Calculated properties

With DD-r2SCANH, we obtain for Pb₄AtI₇ (space group Cm) a calculated band gap of 3.27 eV.
Calculations on a (100) film of CoCdOS (slab thickness of about 11 Å, indexed in the ordered cell, Cd atoms nearest the surface replaced with Ca) with DFT (r2SCAN) (remark: doubtful: the cells may differ in a second way, such as a distortion that only some of them made, so their differences needn't come from the stated change) yield a density of states within about 0.2 eV of the Fermi level of 0.113 states/eV per atom, a spin polarisation near the Fermi level of -66.70 % and a largest spin moment on one atom of 2.453 μB.
With hybrid DFT (HSE06), we obtain for Al_Sc in delafossite CuScO₂ (space group R3̄m) (site fraction 1/7) a lattice constant a of 3.172 Å, a lattice constant c of 17.02 Å, a mean distance from the doped site to its 6 nearest neighbours of 1.949 Å and a change in volume per atom of -3.313 %.
Calculations on Sn_Mo in monoclinic MoZnO₄ (site fraction 1/4) with hybrid DFT (HSE06) yield a calculated widest gap near the Fermi level of 2.029 eV, a calculated gap between filled and empty levels of 2.029 eV, a net spin moment of the cell of 2 μB and a largest spin moment on one atom of 0.848 μB. Experiment gives MoZnO4 (P2/c) an optical gap of 3.17 eV (at an unstated temperature, by optical absorption, on a powder of microcrystals).
Calculations on neutral Va_Cl in VCrCsCl₆ (space group P312) (simulation box of 27 atoms) with PBEsol+DMFT yield a largest lasting moment of a d shell in the paramagnet of 3.944 μB and a largest instantaneous moment of a d shell of 3.998 μB.
With r2SCAN+SOC, we obtain for Ca_Ti in α-AuTi (site fraction 1/16) a density of states within about 0.4 eV of the Fermi level of 0.651 states/eV per atom.
With r2SCAN+rVV10, we obtain for the (100) surface of Gd2S3-type Sc2O3 (space group Pnma) (8.4 Å film) a surface energy of 1.02 J/m².
Calculations on the (10-10) surface of TlCoCl3 (space group P63/mmc) (5.9 Å film) with PBEsol+DMFT yield a largest lasting moment of a d shell in the paramagnet of 2.872 μB and a largest instantaneous moment of a d shell of 2.895 μB.